First-principles data

InIrHf (No. 189), (10-10) slab, 8.8-Å-thick slab by r2SCAN => mean NN distance 2.628 Å, slab thickness between the outermost nuclei 7.873 Å, closest atom–atom distance 2.529 Å
BiMnS2Br (No. 12), (100) slab, 6.2-Å-thick slab by HSE06 (remark: not the ground state) => maximum site-projected spin moment 4.571 Bohr magnetons
SnPt9Mg2 (No. 123), neutral Va_Pt center (site 1 of 4), 24 atoms per supercell, pure elements as reference by HSE06 (remark: doubtful: it includes the strain energy of another functional's geometry) => formation energy 1.2 eV
Mo3V13 (No. 38), neutral Va_V center (site 3 of 7), Mo-rich environment, 32 atoms per supercell by HSE06 (remark: doubtful: it includes the strain energy of another functional's geometry) => formation energy 3.0 eV
Rh2NiS4 (No. 141) by BEEF-vdW => density of states N(E) averaged over approximately E_F ± 0.4 eV 0.636 states/eV per atom
Al5CoRh4 (No. 123), (101) slab, 11.6-Å-thick slab by HISS => theoretical band gap 0.0 eV
Nb3Ti3Ge4 (No. 5), Sn_Ge center (site 2 of 3), site fraction 1/12 by PBEsol => energy of substitution 1.5 eV
Zr2Hf2N3 (No. 12), (001) slab, 10.8-Å-thick slab by HSE06 => theoretical band gap 0.0 eV
trirutile Ta2ZnO6, Na_Ta center, site fraction 1/8 by r2SCAN => energy of substitution 13.4 eV
HfSeTe (P-3m1), sheet, 1 layer by r2SCAN+rVV10 => electron affinity χ 4.7 eV
CuRh9Mn2 (No. 123), neutral Mn_Cu center, calculated in a cell of 48 atoms by PBEsol (remark: doubtful) => total spin magnetic moment of the cell 17.57 Bohr magnetons
wurtzite MgSe, Te_Se center, site fraction 1/18 by HSE06@PBE => theoretical widest band gap in the vicinity of the Fermi level 3.498 eV, theoretical HOMO-LUMO energy gap ΔE_HL 3.498 eV [observed: undoped MgSe (zincblende, F-43m): band gap 4.0 eV]
SnTiHf2Te5S3 (No. 6) by r2SCAN+rVV10 => density of states N(E) averaged over approximately E_F ± 0.4 eV 0.276 states/eV per atom
Cd2Mg2KAs3 (No. 166), (11-20) slab, 6.6-Å-thick slab by r2SCAN => ionization potential 4.6 eV
PdCaGe (No. 14) by r2SCAN => density of states N(E) averaged over approximately E_F ± 0.4 eV 0.371 states/eV per atom
Sc2H2ClBr3 (No. 156), neutral Va_H center (site 2 of 2), calculated in a cell of 32 atoms by HSE06+D3 => theoretical widest band gap in the vicinity of the Fermi level 2.183 eV, theoretical HOMO-LUMO energy gap ΔE_HL 1.094 eV, total spin magnetic moment of the cell 1 Bohr magnetons, maximum site-projected spin moment 0.207 Bohr magnetons
TiCoPtGa, (100) film, about 10 Å thick, with In for the outermost Ga by PBEsol => density of states N(E) averaged over approximately E_F ± 0.2 eV 0.697 states/eV per atom
PdNb8 (No. 139), neutral N_i center, Pd-rich environment, 27 atoms per supercell by PBEsol => formation energy -2.1 eV
Pd2Nb5 (No. 139), (100) slab, 8.2-Å-thick slab by r2SCAN+SOC (remark: doubtful: it includes the strain energy of another functional's geometry) => surface energy γ 2.5 J m-2
ScBaP (No. 129), neutral Sc_Ba center, 24 atoms per supercell, pure elements as reference by r2SCAN => formation energy 1.4 eV
low-cristobalite AlPO4 (No. 20), Zn_Al center, site fraction 1/4 by r2SCAN => a 7.011 Å, unit-cell parameter b 7.190 Å, c 6.990 Å, average nearest-neighbor distance at the 4-coordinate dopant site 1.900 Å, ΔV/V (per-atom volumes) -0.113 %
In7P2As2Sb3 (No. 160) by PBEsol => E_form -0.1 eV per atom
AlLiSe2 (No. 33), (010) slab, 16.5-Å-thick slab by MGGAC => theoretical band gap 4.0 eV [observed: bulk AlLiSe2 (Pna21): band gap 3.6 eV (powder, optical band gap)]
LiP (P21/c), Mg substituting for Li (9-fold site), 1 in 32 by PET-OMat-S+D3(BJ) (machine-learned potential) => energy of substitution 0.6 eV